Computed values

| Crystal | Symmetry | System | Method | Remark | Result | experiment |
|---|---|---|---|---|---|---|
| GePbSSe | Pm | (001)-plane biaxial strain: +2.4% | rev-vdW-DF2 | - | energy relative to the unstrained cell 7.510 meV/atom; mean in-plane stress, positive in tension 1.941 GPa | - |
| fluorite CaF2 | - | under uniaxial strain of +0.75% in the [110] direction | GGA-PBE | without LO-TO splitting | highest zone-center phonon 312 cm⁻¹ | unstrained CaF2 (fluorite, Fm-3m): highest zone-centre phonon 320 cm⁻¹ (Raman spectroscopy) |
| rhombohedral InSe | - | - | LDA | doubtful: it includes the strain energy of another functional's geometry | energy relative to the P63/mmc structure -2.02 meV/atom | - |
| Cu2AlSn | P-6m2 | - | GGA-PBEsol | - | mean Fermi velocity 10.72 10⁵ m/s | - |